Compound; Symmetry; Case; Method; Volume [Å³/atom]; experiment
SrHfPtAu2; C2/c, no. 15; -; r²SCAN; 22.5; -
PdGeSb2S6; C2/m, no. 12; -; r2SCAN+rVV10; 25.1; -
CoZn2; Fm-3m, no. 225; no spin; r²SCAN; 14.4; -
Mo7B2; Pmmn, no. 59; -; r²SCAN; 13.3; -
FeRuRhSn; F-43m, no. 216; -; r²SCAN; 14.9; -
V2RuAg; P4/nmm, no. 129; -; r²SCAN; 14.7; -
Sc2Te3; Immm; -; r2SCAN+rVV10; 30.0; Sc2Te3 (Fddd): volume = 29.41 Å³/atom (298 K, diffraction)
NaRuAlH6; F-43m, no. 216; -; r²SCAN; 7.7; -
InGe3N5; P-6m2, no. 187; -; r²SCAN; 11.6; -
LiZn2ScS4; P-3m1, no. 164; -; r2SCAN+rVV10; 18.7; -
TaRhZn; P4/nmm, no. 129; -; r²SCAN; 15.1; -
GeRuO3; Cmc21, no. 36; -; r²SCAN; 10.1; -
InOF; P21/m, no. 11; -; r2SCAN+rVV10; 12.5; InOF (Fddd): volume = 12.48 Å³/atom (diffraction)
LaZr2TiN5; Pnma, no. 62; -; r²SCAN; 12.6; -
Sb4As2Te3; R-3m, no. 166; -; r2SCAN+D4; 30.3; -
NiIn3O6; P-1, no. 2; -; r2SCAN+U; 12.0; -
Ni2ZrO4; P1, no. 1; -; r2SCAN+U; 10.8; -
Al2SnSi2; Amm2, no. 38; -; r²SCAN; 19.9; -
MnCuAs; P4/nmm, no. 129; -; r²SCAN; 16.5; -
MoFe3Au3ZnSn; P4mm; -; r²SCAN; 16.1; -
Pd6Te; R-3m; -; r²SCAN; 15.9; -
Y3CuO5; P21/m, no. 11; no spin; r²SCAN; 14.2; -
Sr2In3N2; Cmcm, no. 63; -; r²SCAN; 21.0; -
CdMnGeO4; P4122, no. 91; -; r2SCAN+U+rVV10; 11.8; -
CoAgAs; P21/m, no. 11; -; r2SCAN+rVV10; 14.8; -
Ti2Ni3As4; Pm, no. 6; -; r2SCAN+rVV10; 14.5; -
BaHfTe2; P63/mmc, no. 194; -; r²SCAN; 31.1; -
Ta2VBi; R-3m; -; r2SCAN+rVV10; 20.6; -
Hf2SiN4; P-4m2, no. 115; -; r²SCAN; 11.6; -
Ca3SiSe5; P21/m, no. 11; -; r²SCAN; 28.1; -
TaNb2Te5; Pnma, no. 62; -; r2SCAN+rVV10; 25.9; -
Ca3Sb; I-4, no. 82; -; r²SCAN; 34.3; -